First-principles data

monoclinic EuLiB₃S₆ (#9) / r2SCAN / valence-band separation Ev1 − Ev2 within the VBM spin channel: 0.00 eV / splitting between the highest spin-up and highest spin-down valence states: 2.41 eV
triclinic SrZn(OH)₄·H₂O (#2) / r²SCAN shifted to the HSE06 gap / 589 nm refractive index along an indicatrix axis inclined at 12° to b: 1.57 / n(589 nm) at 31° from c: 1.57 / refractive index n at 57° from [100] (λ = 589 nm): 1.59
triclinic AgH₃F₆ (#2) / r²SCAN+rVV10 / average QTAIM charge of Ag: 1.60 e / average QTAIM charge of H: 0.76 e / average QTAIM charge of F: -0.65 e
C14H17NO (P-1) / r²SCAN+rVV10 / average electron effective mass: 6.90 m₀
Ni4GeSb (Cmcm) / r2SCAN / nickel 3d occupation number per atom: 8.9 / Ni 3d-band center vs. EF (occupied states): -2.10 eV / germanium 4s occupation number per atom: 1.6 / Ge 4s-band center vs. EF (occupied states): -9.14 eV / germanium 4p occupation number per atom: 2.9 / Ge 4p-band center vs. EF (occupied states): -3.96 eV
orthorhombic Ga₃Au₂Ag₃ (#63) / r2SCAN / ħω_p (intraband, unscreened): 5.27 eV / minimum Drude plasma frequency over polarization directions: 5.08 eV / lowest bulk plasmon energy: 11.22 eV / Q_LSP (−ε′/ε″) at 633 nm: 0.93 / solar absorptance αs (opaque): 25 % / luminous transmittance T_lum for a 10 nm thin film: 21 %
tetragonal Ga₂Ir₂CoCrTi₂ (#115) / r2SCAN / Ti 3d PDOS at EF (states/eV/Ti atom): 0.20 / Cr 3d PDOS at EF (states/eV/Cr atom): 0.30 / Co 3d PDOS at EF (states/eV/Co atom): 0.10 / Ir 5d PDOS at EF (states/eV/Ir atom): 0.074 / Ga 4s PDOS at EF (states/eV/Ga atom): 0.006 / Ga 4p PDOS at EF (states/eV/Ga atom): 0.057
monoclinic YKI₄ (#12) / r²SCAN+rVV10 / formation enthalpy: -1.61 eV per atom
orthorhombic GaKCs₂As₂ (#72) / r²SCAN + spin-orbit coupling / spin splitting ΔEVB: 0.00 meV / valence-band linear Rashba/Dresselhaus spin-splitting coefficient: 0.00 eV Å / CB spin splitting: 0.00 meV / conduction band spin splitting parameter αc: 0.00 eV Å
monoclinic C₂₂H₂₆CdN₄O₆ (#5) / r²SCAN+rVV10 / nitrogen 2p occupation number per atom: 3.9 / band center ε_2p − E_VBM of occupied N states: -4.90 eV / hydrogen 1s occupation number per atom: 0.6 / band center ε_1s − E_VBM of occupied H states: -5.45 eV / cadmium 4d occupation number per atom: 10 / band center ε_4d − E_VBM of occupied Cd states: -6.19 eV
Yb3Pt4 (R-3) / r2SCAN / electronic density of states N(EF) with SO coupling: 2.28 per eV per atom
orthorhombic Ga₂Ni₃La₂ (#63) / r2SCAN / lanthanum 5d occupation number per atom: 2.3 / La 5d-band center vs. EF (occupied states): -2.45 eV / lanthanum 4f occupation number per atom: 0.2 / La 4f-band center vs. EF (occupied states): -1.62 eV / nickel 3d occupation number per atom: 8.9 / Ni 3d-band center vs. EF (occupied states): -1.82 eV
cubic Co₂NiSe₄ (#227) / r2SCAN / mean atoms-in-molecules (AIM) basin volume for Ni: 13.9 Å^3 / mean atoms-in-molecules (AIM) basin volume for Co: 10.2 Å^3 / mean atoms-in-molecules (AIM) basin volume for Se: 21.1 Å^3
triclinic C₁₀H₁₂ClF₆N₄OPPtS (#2) / r²SCAN+rVV10 / principal EFG component Vzz at the P site: -0.58 ×10²¹ V/m² / electric field gradient asymmetry η at the phosphorus nucleus: 0.57 / principal EFG component Vzz at the O site: 15.0 ×10²¹ V/m² / electric field gradient asymmetry η at the oxygen nucleus: 0.02 / modulus of the oxygen nuclear quadrupole coupling e²Qq/h: 9.26 MHz / highest zero-field quadrupole resonance frequency of the O nuclei: 2.78 MHz
monoclinic PdNi₂Te₂ (#15) / r2SCAN / tellurium 5p occupation number per atom: 4.3 / Te 5p-band center vs. EF (occupied states): -4.45 eV
tetragonal InMnBr₂F (#123) / HSE06 / calculated energy gap: 1.72 eV
hexagonal In₃CuPt₂Sc₃ (#189) / r2SCAN / electronic density of states N(EF) with SO coupling: 0.34 per eV per atom
CdSb-type zinc monoantimonide / r2SCAN / K0: 55 GPa [experiment: bulk modulus = 54.75 GPa (single crystal, 300 K, Hill average of ultrasonic elastic constants)]
monoclinic Mg₄SrBa₃F₁₆ (#8) / HSE06 / calculated band gap in the presence of spin-orbit coupling: 9.12 eV
triclinic Cu₂V₃SbP₆O₂₄ (#1) / r²SCAN+U / calculated insulating-spin bandgap: 3.56 eV
Na3Ca3GaP4 (P63mc) / r2SCAN / energy offset between the first and second valence bands: 0.22 eV
Sc5Mo2C7 (Cmmm) / r2SCAN / formation enthalpy: -0.56 eV per atom
monoclinic SnPt₆Ba₂Si (#12) / r2SCAN / electronic density of states N(EF) with SO coupling: 0.27 per eV per atom
LaAl2 (P6/mmm) / r2SCAN / V/N: 25.7 Å3/atom